Simulation summary

Compound & Symmetry & Theory & Mean atomic volume [Å3/atom] & observed \\
\hline
TaSb2 & C2/m, monoclinic & DFT-r2SCAN & 22.7 & - \\
wurtzite-stannite Cu2MgSiSe4 & - & DFT-HSE06 & 22.3 & volume 21.98 Å³/atom (293 K, diffraction) \\
MoRu7 & P-6m2, hexagonal & DFT-r2SCAN & 13.7 & - \\
ZrMn4Ni15 & P4/mmm & DFT-r2SCAN & 11.5 & - \\